First-principles data

Q: What does DFT (PBE) give for AlAuAsI in R3m, rhombohedral?
A: The V/N is 28.4 A^3/atom.

Task: estimate the GFN1-xTB (tight binding) result for NbTiS4 in Cmmm, orthorhombic.
Answer: V/N 18.6 A^3/atom

Q: What does DFT-LDA give for RuTaO4 in Cmmm, orthorhombic?
A: The V/N is 10.7 A^3/atom.

Task: estimate the DFT (PBE) result for Al3BAs4 in Cm, monoclinic.
Answer: V/N 21.0 A^3/atom

Q: What does DFT (PBE) give for Ga5CoSc in P4/mmm, tetragonal?
A: The V/N is 16.3 A^3/atom.

Task: estimate the DFT (PBEsol) result for K2TeBrF6 in Fm-3m, cubic (pressure: 2 GPa).
Answer: V/N 21.3 A^3/atom

Q: What does r2SCAN meta-GGA give for InGaAl2N4 in P-6m2 (at 2 GPa)?
A: The V/N is 11.4 A^3/atom.

Task: estimate the PBE+D3(BJ) result for HfSn2S6 in C2/m (at 4.5 GPa).
Answer: V/N 20.3 A^3/atom

Task: estimate the DFT (PBEsol) result for aragonite-type lead carbonate.
Answer: V/N 13.3 A^3/atom
Measurements on it find a volume of 13.54 Å³/atom (diffraction).

Q: What does MEAM (force field) give for Al2Ni3Ti3 in Pm, monoclinic (+1% axial strain in the [001] direction)?
A: The V/N is 13.9 A^3/atom.

Q: What does PET-OMat-S (machine-learned potential) give for TaLiNCl in P-6m2, hexagonal?
A: The V/N is 13.4 A^3/atom.

Q: What does PET-OMat-S (machine-learned potential) give for AlGa2N3 in Imm2, orthorhombic?
A: The V/N is 11.4 A^3/atom.

Q: What does rev-vdW-DF2 give for ε-gallium(II) telluride in P-6m2, hexagonal?
A: The V/N is 30.7 A^3/atom.
When GaTe (C2/m) is measured, the volume is 29.94 Å³/atom (diffraction).

Task: estimate the PBE+U result for Ta2Bi2EuO9 in Aea2, orthorhombic.
Answer: V/N 14.4 A^3/atom

Task: estimate the rigid-ion Morse (force field) result for tausonite (strontium titanium oxide) (pressure: 2 GPa).
Answer: V/N 11.9 A^3/atom
As measured, SrTiO3 (Pm-3m) at ambient pressure has a volume of 11.91 Å³/atom (diffraction).

Q: What does MACE-MPA-0 (machine-learned potential) give for SrMnO3 in Pm-3m (remark: not the ground state)?
A: The V/N is 11.7 A^3/atom.
When SrMnO3 (P63/mmc) is measured, the volume is 11.64 Å³/atom (diffraction).